First-principles data

Calculations on Tl3InTeSe3 (space group Cm, #8) with r²SCAN+rVV10 yield an E_form of -0.47 eV/atom.
Calculations on copper hafnium tantalum oxide (Cu3HfTa3O11) (space group Cc, #9) with r²SCAN+U yield an E_form of -2.62 eV/atom.
With r²SCAN+rVV10, we obtain for In4Te2S (space group P21212) an E_form of -0.43 eV/atom.
With r²SCAN, we obtain for CaHfNi2BiSb (space group P-4m2, #115) an E_form of -0.66 eV/atom.
Calculations on ordered FeTe1.5Se0.5 (space group Pm, #6) with r²SCAN+rVV10 yield an E_form of -0.13 eV/atom.
With r²SCAN, we obtain for FeOs2GaAlSi3 (space group P-1, #2) an E_form of -0.35 eV/atom.
Calculations on CuCoO2 delafossite with r²SCAN yield an E_form of -1.11 eV/atom.
With r²SCAN, we obtain for scandium nitride (Sc5N4) (space group R-3m, #166) an E_form of -1.94 eV/atom.
With r²SCAN, we obtain for Sr3CaHgSi (space group P21/m) an E_form of -0.44 eV/atom.
With HSEsol, we obtain for Mg2InO(OH)3 (space group P21/m, #11) an E_form of -1.76 eV/atom.
Calculations on hexagonal GdFeO3 (space group P63cm, #185) with r²SCAN+U yield an E_form of -2.76 eV/atom. In experiments on GdFeO3 (Pnma), the formation enthalpy is -1360 kJ/mol (298.15 K, solid-state electrochemical cells and DSC).
Calculations on Sr4TiNb2WO12 (space group I4/mmm, #139) with r²SCAN yield an E_form of -3.07 eV/atom.
Calculations on Sc12C5S7 (space group P-31m, #162) with r²SCAN yield an E_form of -1.66 eV/atom.
With r²SCAN+rVV10, we obtain for intermetallic Cu3In (space group P63/mmc, #194) an E_form of -0.02 eV/atom.
With r²SCAN+D4, we obtain for bismuth arsenide (BiAs) (space group R3m, #160) an E_form of -0.04 eV/atom.
Calculations on MgHg2Te3 (space group Imm2) with r²SCAN yield an E_form of -0.48 eV/atom.
With r²SCAN, we obtain for CoAsS (space group Pbca) an E_form of -0.48 eV/atom.
Calculations on AgAlSi2P4 (space group I-42m, #121) with HSE06+D3 yield an E_form of -0.24 eV/atom.
Calculations on intermetallic Sc14Ni3Ga3 (space group P42/nmc, #137) with r²SCAN yield an E_form of -0.43 eV/atom.
Calculations on LiZn3 (space group R32) with r²SCAN yield an E_form of -0.17 eV/atom.
Calculations on titanium niobium carbide (Ti2NbC3) (space group P63/mmc, #194) with r²SCAN yield an E_form of -0.85 eV/atom.
Calculations on CrAs (space group P63/mmc) with r²SCAN yield an E_form of -0.40 eV/atom.
With HSE, we obtain for LiAg2SbO4 (space group P2/m, #10) an E_form of -1.06 eV/atom.
With r²SCAN, we obtain for Sc3CoRu3In (space group R-3m) an E_form of -0.43 eV/atom.
Calculations on titanium silver carbide (Ti4Ag9C3) (space group P-3m1, #164) with r²SCAN yield an E_form of -0.38 eV/atom.
With r²SCAN+rVV10, we obtain for CuSbTe2 (space group Cmc21) an E_form of -0.05 eV/atom.
With r²SCAN, we obtain for intermetallic Ba3Hg5 (space group P63/mcm, #193) an E_form of -0.43 eV/atom.
Calculations on barium cobalt nitride (BaCoN) (space group Pnma, #62) with r²SCAN yield an E_form of -0.55 eV/atom.
Calculations on ScTaMn3Co (space group P213) with r²SCAN yield an E_form of -0.10 eV/atom.
With r²SCAN, we obtain for hafnium copper silicide (HfCuSi) (space group Pnma, #62) an E_form of -0.64 eV/atom.
With r²SCAN, we obtain for lithium oxide (LiO2) (space group Cmc21, #36) an E_form of -0.95 eV/atom.
With r²SCAN, we obtain for intermetallic Nb3W (space group Pmma, #51) an E_form of -0.02 eV/atom.